compound, symmetry, system, method, remark, result, expt.
Sr2H2IBr, P4/nmm, -, r2SCAN+rVV10, -, formation energy -1.50 eV per atom, -
ZnC4O4, I-4, -, r2SCAN+rVV10, without LO-TO splitting, highest zone-center phonon 1840 cm⁻¹, -
Sn3O4, Pnma, -, r2SCAN, -, magnetic moment 0.00 μB per atom, -
RbBiSbF7, P21, -, r2SCAN, -, magnetic moment 0.00 μB per atom, -
SnBaP2Se6, P21, -, r2SCAN+rVV10, -, largest longitudinal piezoelectric stress coefficient 0.61 C/m²; largest longitudinal piezoelectric strain coefficient 17.6 pC/N; largest longitudinal piezoelectric voltage coefficient 108.3 mV m/N; largest piezoelectric shear coefficient 27.4 pC/N; hydrostatic piezoelectric coefficient 21.3 pC/N; largest coupling of a longitudinal thickness vibration 6.4 %, -
BiRuZr, F-43m, -, PBEsol, -, resistivity at 300 K of a square wire 8 nm wide 66.9 μΩ cm, -
SbAsO3, Cc, -, "r2SCAN, of the electrons alone", -, birefringence 0.148; refractive index 2.018, -
MoZrCaH6, F-43m, spin polarization neglected, r2SCAN, -, volume 9.4 Å³ per atom, -
Hg3SbF6, P-3m1, -, "r2SCAN+rVV10, for the best-conducting or the mean polarisation", -, energy of the lowest plasmon for the best-conducting or the mean polarisation 4.24 eV, -
CoMg2H6, Fm-3m, -, r2SCAN, -, volume 7.1 Å³ per atom, -
TlKI2, P4/mmm, -, r2SCAN+rVV10, -, magnetic moment 0.00 μB per atom, -
Hf2CsSe3F3, P-3, -, r2SCAN+rVV10, -, static dielectric constant 19.3, -
Bi2Pd2Ra, P4/nmm, -, r2SCAN, -, density 10.40 g/cm³; energy above competing phases -36 meV/atom; cohesive energy 3.47 eV/atom; states at Fermi level 0.57 per eV per atom, -
Ba2CaGa6, P6/mmm, -, r2SCAN, -, volume 26.9 Å³ per atom, -
potassium yttrium carbonate, P312, -, r2SCAN, -, volume 14.1 Å³ per atom, -
La2BaO4, Fd-3m, -, "a learned potential, quasi-harmonic to first order, on a structure that the potential relaxed and DFT didn't", -, thermal expansion along c at 300 K by a learned potential 6.4 10⁻⁶/K, -
SiSb, P4/nmm, "wavelength: 633, thickness: 10", PBEsol, -, chroma C* 7; share of sunlight that a flat surface absorbs 19 %; share of daylight that a film 10 nm thick passes 8 %; width of the hyperbolic range of photon energy 0.00 eV, -
TlAg2Y, Fm-3m, -, r2SCAN, -, calculated band gap 0.00 eV, -
cubic cadmium peroxide, Pa-3, -, "r2SCAN with independent particles and HSE06's gap, at long wavelengths", -, long-wave birefringence by independent particles 0.000; long-wave refractive index by independent particles 1.90, -
beta-gallium(II) sulfide, -, -, "PBEsol, with HSE06's band energies", -, "acoustic phonons' share of the electrons' resistance, to the nearest 5% 10 %; electron mobility in the basal plane 100 cm²/(V s)", -
ThMn2Tl2Se5, C2/m, -, r2SCAN, -, density 6.52 g/cm³; energy above competing phases 30 meV/atom, -
CaB3C4N, Pmm2, -, r2SCAN, -, electronic permittivity by r2SCAN 6.73, -
ordered GeAs0.75P1.25, Cm, -, optB86b-vdW, -, volume 23.4 Å³ per atom, -
Sn2Hg2Sr, I4/mmm, "wavelength: 800, thickness: 10", PBEsol, -, least plasma energy over polarisations 2.29 eV; reflectance at 800 nm 66 %; plasmonic quality −ε1/ε2 at 800 nm 0.20; lightness L* 82; redness a* -1; yellowness b* -2, -
NbRbS3, Cmc21, -, HSE06, -, calculated band gap 0.91 eV, -
α-zirconium, -, -, r2SCAN, -, density 6.45 g/cm³; cohesive energy 5.68 eV/atom; states at Fermi level 0.764 per eV per atom, "density 6570 kg/m³ (300 K), cohesive energy 6.25 eV per atom (hexagonal)"
PtMg3, I4/mcm, -, r2SCAN, -, density 6.21 g/cm³; cohesive energy 3.21 eV/atom; states at Fermi level 0.314 per eV per atom, -
YAH (yttrium orthoaluminate), -, -, "an independent-particle absorption spectrum (r2SCAN, shifted to HSE06's gap)", -, "electronic permittivity by independent particles 3.36; long-wave birefringence by independent particles 0.045; long-wave refractive index by independent particles 1.83; birefringence at 589 nm, if that lies below the direct gap 0.046; refractive index at 589 nm, if that lies below the direct gap 1.86; spread of the onset of absorption between polarisations 0.58 eV", "YAlO3 (Pnma): size of the birefringence 0.017 (single crystal, at 589 nm), refractive index 1.95 (298 K, Ce-activated); YAlO3 (orthorhombic distorted perovskite (Pbnm), Pnma): electronic permittivity 3.7 (single crystal, along c, 300 K, spectroscopic ellipsometry)"
CaCu2Te2, P-3m1, -, r2SCAN, -, volume 23.8 Å³ per atom, -
Pd4NiLa3, P-6, -, PBEsol, -, logarithmic mean energy of the phonons that couple 10.0 meV; product of λ and the phonons' mean square energy 41 meV², -
Cu5Zn4Ga, P4/mmm, -, r2SCAN, -, width of the hyperbolic range of photon energy 0.00 eV; chroma C* 10; lightness L* 80; redness a* 10; yellowness b* 0.00; least plasma energy over polarisations 8.01 eV, -
LiAlSe2, Pna21, -, HSE06, -, calculated least direct gap 4.17 eV, "band gap 3.6 eV (powder, optical band gap)"